1. Sn₂Zn₂Sr₃ in C2/m, point defect Ca_Sr (12-fold site), on 1 of 15 sublattice sites: GGA-PBEsol electronic DOS in a window of about ±0.4 eV centered on the Fermi energy 0.496 states/eV per atom
2. ScPtPdIn in F-43m, (110) surface, 9.2 Å film: r²SCAN work function Φ 4.09 eV
3. Mg2Pd3Sn3 in P63/mcm, (11-20) surface, 7.9 Å film: BEEF-vdW (remark: doubtful) electronic DOS in a window of about ±0.2 eV centered on the Fermi energy 0.543 states/eV per atom
4. Zn₂NBr(100) slab in Pna2₁, 12.4 Å slab: GGA-PBEsol computed lowest direct band-gap energy E_dir 1.624 eV [expt.: bulk Zn2NBr (Pna21): band gap = 3.28 eV]
5. GaCuU(101̄0) slab in P6₃/mmc, 4.0 Å slab: LDA work function Φ 4.86 eV
6. Ga3Al2N4P in Cm, Pb substituting for Ga (next to 4 N), 1 in 9: SOGGA substitutional energy 3.23 eV
7. In4Al4P5Sb3 in Pm, S substituting for P (site 4 of 5), 1 in 10: r²SCAN unit-cell parameter a 8.542 angstrom, b lattice parameter 4.178 angstrom, lattice parameter c 12.37 angstrom, ⟨d⟩ from the doped site to its 4 NNs 2.579 angstrom, relative change in volume per atom 0.047 %
8. Ta2S3, (110) film, about 11 Å thick: v2-sregTM electronic DOS in a window of about ±0.2 eV centered on the Fermi energy 0.405 states/eV per atom
9. AlZnAuSc(110) slab in F4̄3m, 11.4 Å slab: MGGAC electronic DOS in a window of about ±0.2 eV centered on the Fermi energy 0.357 states/eV per atom
10. A15 PtNb₃, point defect Ca_Nb, on 1 of 24 sublattice sites: HSE06 substitutional energy 1.90 eV
11. pyrite-type tin(IV) oxide in Pa3̄, point defect Na_Sn, on 1 of 8 sublattice sites: SCAN+rVV10 computed largest Eg near the Fermi energy 2.082 eV, computed ε(lowest unoccupied) − ε(highest occupied) 0.000 eV [expt.: undoped SnO2 (rutile, P42/mnm): band gap = 3.5 eV]
12. Al₄Co₂Ir(0001) slab in R3̄m, 19.4 Å slab: GGA-PBEsol specific surface energy 1.93 J/m2
13. In₂PtSc(001) slab in Cmcm, 7.6 Å slab: r²SCAN electronic DOS in a window of about ±0.2 eV centered on the Fermi energy 0.603 states/eV per atom
14. Al₂GaPSb₂ in Cm, point defect As_P, on 1 of 6 sublattice sites: HSE06 (remark: doubtful: it includes the strain energy of another functional's geometry) substitutional energy 0.04 eV
15. GaHf₄AsN₂ in P6̄m2: r²SCAN electronic DOS in a window of about ±0.2 eV centered on the Fermi energy 0.305 states/eV per atom
16. Al₈Au₄CaSi in P4mm, point defect Pt_Au (site 4 of 4), on 1 of 8 sublattice sites: AM05 electronic DOS in a window of about ±0.4 eV centered on the Fermi energy 0.296 states/eV per atom